Simulation summary

Formula	Symmetry	Case	Method	Result	measured
TaB	#225	-	MS1	atomic volume 11.9 A^3/atom	TaB (Cmcm): volume = 11.21 Å³/atom (diffraction)
AlAu₂Pd₂	#139	-	WC+SOC	density of electronic states g(E) within roughly 0.2 eV on either side of the Fermi level 0.307 states/eV per atom	-
spinel Al₂CdO₄	-	at a pressure of 4 GPa	HSE	average electron effective mass 0.34 m_0	-
Pd₄MnSc₅	#123	ferromagnetic order	HSE	magnetization M 0.33 μB per atom	-